First-principles data

Compound; Symmetry; Case; Method; Remark; Result; measured
Ti4ZrRh; P4/mmm; -; PBEsol; -; "density of states within about 0.2 eV of the Fermi energy 0.998 states/eV per atom; GH 54.39 GPa; Young's modulus (Voigt–Reuss–Hill average) 143.4 GPa; elastic modulus C11 227.6 GPa; elastic modulus C12 77.66 GPa; elastic modulus C13 107.7 GPa"; -
hexagonal Mn3Sn; -; -; SevenNet-l3i5 (machine-learned potential); -; mean atomic volume 14.3 Å3/atom; volume 15.77 Å³/atom (diffraction)
Hf4PdAg; Cmmm, No. 65; -; HISS+SOC; -; mean atomic volume 20.1 Å3/atom; -
La2Ag2Al; Immm, No. 71; -; SevenNet-0 (machine-learned potential); without LO-TO splitting; highest optical phonon frequency at Γ 194 cm^-1; -
In5AlAs6; P-4m2, No. 115; -; TASK; -; CBM effective mass 0.06 m0; -
VPd3Au2; Cmmm, No. 65; in the unit cell of TiPd3Au2; SevenNet-l3i5 (machine-learned potential); without LO-TO splitting; highest optical phonon frequency at Γ 184 cm^-1; -
SnSe; R-3m, No. 166; in the unit cell of GeSe; rVV10; -; softest optical mode frequency at q = 0 (negative if unstable) 61.90 cm^-1; -
ordered CaHf0.5Zr0.5Sb2; P2/m, No. 10; -; rVV10; -; calculated VBM–CBM gap 0.00 eV; -
Be4SO7; F-43m; -; PET-OMat-S+D3(BJ) (machine-learned potential); -; "softest optical mode frequency at q = 0 (negative if unstable) 185.6 cm^-1; lattice thermal conductivity (κxx + κyy + κzz)/3 at 300 K 39.72 W/(m·K); orientation-averaged phonon thermal conductivity at 300 K for isotopically pure material 39.87 W/(m·K)"; -
ScTa5; P-62m, No. 189; -; LDA; -; density of states within about 0.2 eV of the Fermi energy 1.256 states/eV per atom; -
ordered CsMg0.5Cd0.5Br3; Fm-3m, No. 225; -; PBEsol; -; "mean high-frequency relative permittivity 3.836; isotropically averaged refractive index n(λ → ∞) 1.958; linear birefringence (e-ray index minus o-ray index) 0.000"; -
YFeO3; R-3c, No. 167; -; r²SCAN; -; maximum spin magnetic moment on a single atom 4.070 μ_B; -
Ba2MgBi2; Cmc21; -; LDA; -; calculated smallest direct gap 0.372 eV; -
Sc3GeSe2; Immm, No. 71; uniaxial strain ε = -3% along [100]; HSE06; -; mean atomic volume 20.2 Å3/atom; -
Nb2Ni3Co; R-3m, No. 166; external pressure of 10 GPa; r²SCAN; -; density of states within about 0.2 eV of the Fermi energy 1.431 states/eV per atom; -
Fr2RbH3; I4/mmm, No. 139; -; SG4; -; "mh* (harmonic average over directions) 0.594 m0; GH 7.72 GPa; Young's modulus (Voigt–Reuss–Hill average) 18.18 GPa; elastic modulus C11 18.95 GPa; elastic modulus C12 7.02 GPa"; -
BaCu3O4; Cmmm, No. 65; -; PBEsol+DMFT; -; "long-time d-shell moment in the paramagnet (maximum over sites) 0.456 μ_B; largest equal-time local magnetic moment of any d shell 0.909 μ_B; mass enhancement m*/m 3.124"; -
Cs2KInCl4; P2/m; -; r²SCAN; doubtful; mh* (harmonic average over directions) 1.498 m0; -
Cr2Mn; Cmcm, No. 63; (010) biaxial strain, ε = -1.6%; r²SCAN; -; "a-axis length 2.763 angstrom; b 12.04 angstrom; c-axis lattice parameter 3.912 angstrom; mass density 8.113 g/cm^3; average nearest-neighbour interatomic distance 2.395 angstrom; shortest Mn–neighbor distance in the first coordination shell 2.395 angstrom"; -
SrFe2SiP; I4mm, No. 107; -; PBEsol+DMFT; -; "long-time d-shell moment in the paramagnet (maximum over sites) 0.282 μ_B; largest equal-time local magnetic moment of any d shell 1.688 μ_B; mass enhancement m*/m 1.398"; -
ordered Zn0.75Cd0.25Te; Amm2, No. 38; -; Stillinger-Weber (force field); -; mean atomic volume 32.6 Å3/atom; -
LaY2NC2; P-3m1, No. 164; (0001) biaxial strain, ε = +2%; r2SCAN-L; -; "density of states within about 0.2 eV of the Fermi energy 1.077 states/eV per atom; energy relative to the unstrained structure 8.907 meV per atom; mean in-plane stress (negative in compression) 4.403 GPa"; -
Rh6CuNiAl4; I4/mmm, No. 139; -; r²SCAN; doubtful: the cell and its end members may not have kept one structure; mixing enthalpy with respect to P4/mmm Rh3CuAl2 and P4/mmm Rh3NiAl2 -0.843 meV per atom; -
V2Al; Cmcm, No. 63; -; PET-OMat-S (machine-learned potential); -; "GH 46.25 GPa; Young's modulus (Voigt–Reuss–Hill average) 125.8 GPa; Poisson's ratio νH in the Hill approximation 0.360; vL (polycrystal) 6.446 km/s; S-wave velocity of the polycrystalline material 3.018 km/s; Debye temperature ΘD from the average sound velocity 419.2 K"; -
Cu2ZrSTe2; C2/m, No. 12; -; PBEsol; -; mean atomic volume 22.5 Å3/atom; -
CsVS2; C2/c, No. 15; uniaxial strain ε = -3% along [010]; r²SCAN; -; maximum spin magnetic moment on a single atom 0.000 μ_B; -
LaTaNbAu2; I-4m2, No. 119; -; M11-L; -; calculated VBM–CBM gap 0.00 eV; -
Pb2CdS2Se; Cm, No. 8; (001) biaxial strain, ε = +3%; PBEsol; doubtful; static relative permittivity 62.7; -
AuCuGa2O4; P-6m2, No. 187; external pressure of 8 GPa; HSE06; without LO-TO splitting; highest optical phonon frequency at Γ 790 cm^-1; -
Ca2PtB; R3m, No. 160; -; rSCAN; -; density of states within about 0.2 eV of the Fermi energy 0.774 states/eV per atom; -
CaMo2O4; I4_1/amd, No. 141; uniaxial strain ε = +3.6% along [100]; SOGGA11; -; calculated VBM–CBM gap 0.00 eV; -
PtAu2Zn; P4mm; -; PET-OMat-S (machine-learned potential); -; mean atomic volume 16.3 Å3/atom; -